Simulation summary

Crystal & Symmetry & Case & Functional & Remark & Average volume per atom [Å^3/atom] & experiment \\
\hline
W6Ir5Pt & Pmm2 & at 5 GPa & PW91 & - & 15.1 & - \\
fcc Ir & Fm-3m & - & LAK & - & 14.6 & volume = 14.15 Å³/atom (diffraction) \\
Cd3P2 & Pn-3m & - & r²SCAN & - & 23.8 & volume = 22.25 Å³/atom (diffraction) \\
VSnS4 & Cmmm & - & PBEsol & - & 20.2 & - \\
ordered CuIn0.5Ga0.5O2 & P-3m1, No. 164 & - & PBE & - & 12.9 & - \\
W2S3Se & P3m1 & +1% biaxial strain in the (0001) plane & GFN1-xTB (tight binding) & - & 17.7 & - \\
Al3B3N4Sb2 & P3m1 & - & PBE+D3(BJ) & doubtful: the cell may not be fully relaxed & 18.9 & - \\
FeMnNi3Pd3 & Pmmm, No. 47 & 3 GPa & CHGNet 0.3.0 (machine-learned potential) & - & 12.8 & - \\
Au4Ni3 & Cm, No. 8 & nonmagnetic calculation & PBEsol & - & 14.2 & - \\
Te & Cmmm, No. 65 & - & LDA & - & 31.4 & Te (P3221): volume = 33.77 Å³/atom (diffraction) \\
β-BeO & - & under biaxial strain of -2% in the (001) plane & PET-OMat-S (machine-learned potential) & - & 7.1 & unstrained BeO (P42/mnm): volume = 6.97 Å³/atom (diffraction) \\
AgCoAl & R3m & - & PBE & - & 14.5 & - \\
antifluorite K2Se & Fm-3m, No. 225 & - & MACE-MPA-0 (machine-learned potential) & - & 38.6 & volume = 37.69 Å³/atom (diffraction) \\
TiSi3C4 & P3m1 & -1.5% uniaxial strain along [11-20] & LDA & - & 10.7 & - \\
ScTaMgAs & Pmmn & - & r²SCAN & - & 20.7 & - \\
Al5GaP6 & P31m, No. 157 & - & PBEsol & - & 20.4 & - \\